{"formula": "TiRh3", "sg": "Pm-3m", "case": "+3.6% biaxial strain in the (110) plane", "xc": "SCAN", "average Fermi velocity [10⁵ m/s]": 3.879}
{"formula": "CoInAl2", "sg": "Cmcm, No. 63", "xc": "r2SCAN-L", "near-Fermi-level density of states (DOS, window half-width ≈ 0.2 eV) [states/eV per atom]": 0.410}
{"formula": "OsO4", "sg": "I-42m", "xc": "rev-vdW-DF2", "cell volume per atom [Å3/atom]": 16, "measured": "OsO4 (C2): volume 16.43 Å³/atom (diffraction)"}
{"formula": "InGa2Sb3", "sg": "Imm2", "xc": "PET-OMat-S (machine-learned potential)", "E_f [eV/atom]": -0.1}